{"compound": "spinel Sn3N4", "space_group": "Fd-3m", "method": "SCAN", "formation energy [eV/atom]": 0.15}
{"compound": "NbMn2", "space_group": "P63/mmc", "method": "rev-vdW-DF2", "volume per atom [Å^3/atom]": 13.0}
{"compound": "BiO(IO3)", "space_group": "Pca21", "method": "LAK", "unit-cell edge length a [angstrom]": 5.771, "unit cell dimension b [angstrom]": 11.234, "c-axis length [angstrom]": 5.850, "measured": "a = 5.658, b = 11.039, c = 5.748 Å (296 K, diffraction, on the paper's own axes)"}
{"compound": "beta-HfB2O5", "method": "revTPSS", "single-crystal elastic constant C33 [GPa]": 440, "single-crystal elastic constant C44 [GPa]": 151, "single-crystal elastic constant C66 [GPa]": 135}
{"compound": "LiGdF4", "space_group": "I41/a", "method": "HSE06+D3", "G (polycrystalline average) [GPa]": 33.1, "Young's modulus of a randomly oriented polycrystal [GPa]": 88.2, "isotropic transverse contraction ratio": 0.331, "single-crystal elastic constant C11 [GPa]": 122, "single-crystal elastic constant C12 [GPa]": 59.2, "single-crystal elastic constant C13 [GPa]": 66.1}
{"compound": "Tl2Te3", "space_group": "Cc", "method": "hybrid DFT (HSE06)", "computed minimum direct band gap [eV]": 1.23, "measured": "Tl2Te3 (C2/c): band gap = 0.7 eV (single crystal, conductivity and Hall effect)"}
{"compound": "UB4", "space_group": "P4/mbm", "method": "AM05", "unit-cell edge length a [angstrom]": 6.966, "c-axis length [angstrom]": 3.904, "measured": "a = 7.07, c = 3.97 Å (tetragonal)"}
{"compound": "SrMgSnSe4", "space_group": "Fdd2", "method": "optB86b-vdW", "volume per atom [Å^3/atom]": 28.7, "measured": "volume = 28.47 Å³/atom (293 K, diffraction)"}